Simulation summary

Task: estimate the PBEsol result for a neutral Ru-on-Co antisite defect (Ru_Co) (next to 4 Co, 4 Ru and 4 Ta) in Ta2Ru3Co3 [P4mm] (supercell of 32 atoms).
Answer: DOS within ~0.4 eV of EF 1.087 states/eV per atom

Q: What does PBEsol give for the (001) Sc4CSn2 surface [I4/mmm] (film thickness 22.2 Å)?
A: The work function Φ is 3.67 eV.

Q: What does SevenNet-l3i5 (machine-learned potential) give for the (11-20) KTlCl2 surface [R3m] (film thickness 8.7 Å)?
A: The surface formation energy is 0.14 J/m².

Q: What does DD-r²SCANH give for Se substituting for Nb (Se_Nb) in fergusonite lanthanum niobate [C2/c] (1 in every 4 substituted)?
A: The calculated widest DOS gap near the Fermi level EF is 3.193 eV, the calculated HOMO-LUMO gap is 3.193 eV, the net spin magnetisation per cell is 1 μB and the maximum local spin moment is 0.294 μB.
Measurements on undoped LaNbO4 (monoclinic fergusonite, C2/c) find a band gap of 4.35 eV (powder, UV-vis diffuse reflectance).